DFT results

With GLLB-SC, we obtain for GaInN₂ [P3m1] (biaxially strained by +1% in the (0001) plane) a calculated smallest direct gap of 0.839 eV. Measurements on In0.5Ga0.5N (alloy, wurtzite, P63mc) find a band gap of 1.75 eV (film, 295 K, optical absorption). Calculations on FeRuS₄ [P2/m] with HSE06 yield a calculated smallest direct gap of 2.287 eV.